{"compound": "Al4PAs3", "space_group": "Amm2", "method": "WC", "computed band-gap energy [eV]": 1.21}
{"compound": "Ge7Si3", "space_group": "R3m", "method": "Tersoff (force field)", "min. optical phonon freq. at Γ (imag. as negative) [cm^-1]": 61.91}
{"compound": "rock-salt burnt lime", "space_group": "Fm-3m", "system": "+2% biaxial strain in the (001) plane", "method": "r2SCAN+D3(BJ)-ATM", "remark": "without LO-TO splitting", "highest-frequency Γ mode without LO–TO splitting [cm^-1]": 319, "expt.": "unstrained CaO (Fm-3m): highest zone-centre phonon 295 cm⁻¹ (infrared dielectric response)"}
{"compound": "Sn5Ge", "space_group": "Cm", "system": "+3.6% biaxial strain in the (010) plane", "method": "DFT (PBEsol)", "energy relative to the unstrained structure [meV atom⁻¹]": 17.16, "average in-plane stress (σxx + σyy)/2 (tensile > 0) [GPa]": 2.226}
{"compound": "Pb3ZrNb2O9", "space_group": "P4/mmm", "system": "-2% biaxial strain in the (001) plane", "method": "DFT (r2SCAN)", "remark": "doubtful", "energy relative to the unstrained structure [meV atom⁻¹]": 14.40}
{"compound": "RbMgBO3", "space_group": "P63/mmc", "method": "r2SCAN+rVV10", "V/N [Å³/atom]": 11.5}
{"compound": "SnGeBi4Te8", "system": "isolated sheet, -1% uniaxial strain in its plane, at right angles to a shortest lattice vector", "method": "optB86b-vdW", "remark": "doubtful: the k-points may have missed a band edge, or a crossing of bands", "ionization potential (IP) [eV]": 5.19}
{"compound": "PdPtSe2S2", "system": "isolated sheet, +1.5% uniaxial strain along a shortest lattice vector", "method": "DFT (PBEsol)", "length of lattice vector a [angstrom]": 5.596, "cell parameter along the b axis [angstrom]": 5.615, "mean nearest-neighbor separation [angstrom]": 2.284, "thickness excluding van der Waals radii [angstrom]": 1.615, "smallest first-neighbour distance of selenium [angstrom]": 2.390, "longest Se bond length in the first coordination shell [angstrom]": 2.420}